Calculated properties

Calculations on Ta₂Au (space group P4₂/mnm) with r²SCAN yield a volume of 17.5 Å³/atom. Calculations on Li₄Cu₃Mn₃Sn₂O₁₆ (space group Cm) with r²SCAN+U yield a volume of 10.0 Å³/atom. With LDA, we obtain for Zr2GaC (space group P63/mmc) a volume of 16.2 Å³/atom. Calculations on CsErCdTe₃ (space group Cmcm) with HSE06+D3 yield a volume of 34.5 Å³/atom. As measured, it has a volume of 36.59 Å³/atom (293 K, diffraction). Calculations on ThGe (space group Fm-3m) with PBEsol yield a volume of 27.2 Å³/atom. As measured, ThGe (Fm-3m) has a volume of 27.72 Å³/atom (diffraction). With r²SCAN, we obtain for NiV11O18 (space group P1) a volume of 9.9 Å³/atom. Calculations on LiCdVO₄ (space group Cmcm) with r²SCAN yield a volume of 12.3 Å³/atom. With r²SCAN, we obtain for CaAg₂ (space group Imma) a volume of 23.0 Å³/atom. When CaAg2 (Imma) is measured, the volume is 23.05 Å³/atom (diffraction).